Calculated properties

We ran PBE on MgNb2O6 (magnesium metaniobate) (P2/c) (remark: doubtful: it includes the strain energy of another functional's geometry) and found that its formation enthalpy is -2.6 eV atom⁻¹. Experimentally, MgNb2O6 (Pbcn) has a formation enthalpy of -2576 kJ/mol (powder, DSC heat of reaction of MgO with Nb2O5).

We ran PBEsol on NiRu2Co (P-6m2) and found that its formation enthalpy is 0.1 eV atom⁻¹.

We ran r²SCAN+SOC on ordered Al0.4Ga0.6N (R3m) (remark: doubtful: it includes the strain energy of another functional's geometry) and found that its formation enthalpy is -1.0 eV atom⁻¹.

When cubic lead hafnium oxide (Pm-3m) is calculated with PBE (remark: doubtful: it includes the strain energy of another functional's geometry), the formation enthalpy is -2.4 eV atom⁻¹.

We ran PBEsol on B2 CoTi (Pm-3m) and found that its formation enthalpy is -0.4 eV atom⁻¹. When it is measured, the formation enthalpy is -82.6 kJ/mol (298 K, direct synthesis calorimetry).

We ran PBEsol on ReSTe (P-6m2) (remark: doubtful: it includes the strain energy of another functional's geometry) and found that its formation enthalpy is -0.1 eV atom⁻¹.

We ran PBEsol on half-Heusler TaFeSb (F-43m) and found that its formation enthalpy is -0.4 eV atom⁻¹.

When MnFeV2O6 (R3) is calculated with PBE+U, the formation enthalpy is -2.2 eV atom⁻¹.